First-principles data

Zn2SSe (11-20) [R3m], 3.9 Å film / HSE06@PBE / electron affinity: 2.98 eV
zircon-type yttrium orthovanadate (110), 5.0 Å film / PBEsol / mean distance to the nearest neighbour: 1.797 Å / distance between the film's outermost nuclei: 4.495 Å / shortest distance between two atoms: 1.689 Å
Li2BaGeS4 (100) [I-42m], 16.7 Å film / r2SCAN / calculated smallest direct gap: 2.529 eV [experiment: bulk Li2BaGeS4 (I-42m): band gap 3.66 eV (powder)]
InAlN2 [Pmn21] / HSE06@PBE / calculated band gap: 2.02 eV [experiment: Al0.5In0.5N (alloy, wurtzite, P63mc): optical gap 2.56 eV (film, sputtered on sapphire, degenerate n-type 10^20-10^21 cm-3, Burstein-Moss shifted)]
CuPt-ordered In2AsSb (11-20) [R3m], 4.5 Å film / PBE+D3(BJ) / electron affinity: 3.43 eV
MgCd3O4 [P-43m] / r²SCAN0 (remark: doubtful: it includes the strain energy of another functional's geometry) / energy of mixing from CdO and MgO in the F-43m structure: 3.634 meV/atom
GaInSeTe [R3m] / PBE+D3(BJ) / volume: 29.2 Å³ per atom
SnFeMn2 [Ama2] / RPBE / density of states within about 0.2 eV of the Fermi level: 0.844 states/eV per atom / spin polarisation near the Fermi level: 20.97 % / largest spin moment on one atom: 1.911 μB